{"compound": "In-Ag-Au-Sn compound In2AgAu3Sn3", "space_group": "P3m1", "system": "using the In2CuAu3Sn3 cell parameters", "method": "HSE06 hybrid DFT", "computed energy gap [eV]": 0.00}
{"compound": "In5P2Bi2Sb", "space_group": "C2", "method": "GAM", "volume [Å³ per atom]": 34.8}
{"compound": "Y-Ni-Sn compound Y2Ni2Sn", "space_group": "Immm", "system": "using the Y2Ni2Al cell parameters", "method": "r2SCAN meta-GGA", "mean nearest-neighbour (NN) spacing [angstrom]": 2.613, "mean bond length between the Sn site and its 4 nearest neighbours [angstrom]": 2.582}
{"compound": "CuNbO3 (copper niobium oxide)", "space_group": "R-3", "method": "r2SCAN meta-GGA", "computed energy gap [eV]": 1.30, "experiment": "CuNbO3 (C2/m): band gap = 1.89 eV (powder, diffuse reflectance)"}
{"compound": "PbGe3SSe3", "space_group": "Cm", "system": "uniaxially strained by -1.5% along [010]", "method": "r2SCAN meta-GGA", "energy relative to the unstrained structure [meV/atom]": 0.871, "stress along the uniaxial loading direction (positive for tension) [GPa]": -0.725}
{"compound": "ordered Sc0.625Ga0.375N", "space_group": "Cmm2", "method": "PET-OMat-S (machine-learned potential)", "wavenumber of the lowest-lying optical phonon at the Brillouin zone centre (negative if imaginary) [cm^-1]": 86.03}
{"compound": "NaNbO3 (sodium niobium oxide)", "space_group": "P4mm", "method": "SCAN+rVV10", "computed lowest direct band-gap energy E_dir [eV]": 3.067, "experiment": "NaNbO3 (Pbcm): smallest direct gap = 4.45 eV (295 K, spectroscopic ellipsometry)"}
{"compound": "C7H3BrN4", "space_group": "P21", "system": "pressurized to 1.5 GPa", "method": "r²SCAN+D3(BJ)", "volume [Å³ per atom]": 11.3}